Calculated properties

Formula; Symmetry; Case; Method; Remark; Result; measured
triclinic Ga7N3Sb2As2; P1, no. 1; -; HSE06; -; calculated band gap 0.73 eV; -
trigonal PbCdSnS3; P3m1, no. 156; biaxially strained by +1.5% in the (0001) plane; HSE06; without LO-TO splitting; top optical phonon 244 cm-1; -
tetragonal YVS4; I4_1/a, no. 88; -; r²SCAN; without LO-TO splitting; top optical phonon 465 cm-1; -
tetragonal ZrNi2P2; I4/mmm, no. 139; biaxially strained by +0.5% in the (100) plane; r²SCAN; without LO-TO splitting; top optical phonon 430 cm-1; -
tetragonal AgYSn2; P4/mmm, no. 123; -; PBEsol; -; volume 22.6 Å³/atom; -
tetragonal Ca4AuCu; I422, no. 97; biaxially strained by +1% in the (001) plane; HSE06; -; volume 30.4 Å³/atom; -
tetragonal SnGe3Si6; I-4m2, no. 119; ε_[110] = -1%, uniaxial; r²SCAN; without LO-TO splitting; top optical phonon 474 cm-1; -
La2InGaO6; R-3; -; PET-OMat-S (machine-learned potential); -; lowest optical phonon at the zone centre (negative if imaginary) 57.42 cm⁻¹; -
tetragonal FeRh2Pb; I4/mmm, no. 139; -; r²SCAN; -; net moment 1.03 μB/atom; -
rhombohedral SiGe7; R3, no. 146; -; vdW-DF3-opt1; -; density of states within about 0.2 eV of the Fermi level 0.207 states/eV per atom; -
monoclinic In2Sc3N5; C2/m, no. 12; -; LC-ωPBE; -; lowest optical phonon at the zone centre (negative if imaginary) 135.7 cm⁻¹; -
monoclinic Sr2Sn2AsP; Pm, no. 6; -; BLYP; doubtful: it includes the strain energy of another functional's geometry; energy of mixing from SrSnAs and SrSnP in the Cmcm structure 16.82 meV/atom; -
tetragonal Zr4C5; I4/m, no. 87; -; MACE-MPA-0 (machine-learned potential); -; lowest optical phonon at the zone centre (negative if imaginary) 107.7 cm⁻¹; -
tetragonal Pd5SnP; P4/mmm, no. 123; -; SevenNet-0 (machine-learned potential); -; energy of formation -0.55 eV/atom; -
monoclinic Cs2KInBr4; P2/m, no. 10; -; r²SCAN; without LO-TO splitting; top optical phonon 112 cm-1; -
cubic Na3AuO; Pm-3m, no. 221; -; r²SCAN; -; hole mass (harmonic mean over directions) 0.759 m_e; -
orthorhombic In3GaP4; Amm2, no. 38; -; r²SCAN; -; energy of formation -0.39 eV/atom; -
Mg2AgGaS4; I-42m; -; PBE0; -; calculated band gap 3.97 eV; -
tetragonal LaVO4; I41/amd; +3% uniaxial strain along [001], other dimensions held; HSE06; -; calculated band gap 4.43 eV; unstrained LaVO4 (monoclinic monazite, P21/c): band gap 3.5 eV (powder)
cubic KTlGeCl6; F-43m, no. 216; -; HSE06; -; energy of formation -1.23 eV/atom; -
tetragonal BaSr2SnC; P4/mmm, no. 123; -; PBEsol; -; volume 30.5 Å³/atom; -
cubic Rh3In; Pm-3m, no. 221; at the lattice parameters of Pt3In; r²SCAN; -; "mean distance to the nearest neighbour 2.838 Å; mean distance from the Rh site to its 12 nearest neighbours 2.838 Å"; -
rhombohedral WSTe; R3m, no. 160; biaxially strained by -1% in the (0001) plane; r²SCAN+D3(BJ); -; "lattice constant a 3.312 Å; lattice constant c 40.27 Å; density 8.949 g/cm³; mean distance to the nearest neighbour 2.514 Å; shortest distance from Te to its first shell of neighbours 2.700 Å; longest distance from Te to its first shell of neighbours 2.702 Å"; -
Ba3InO5; I4/mcm; -; HSE06; -; calculated band gap 0.00 eV; -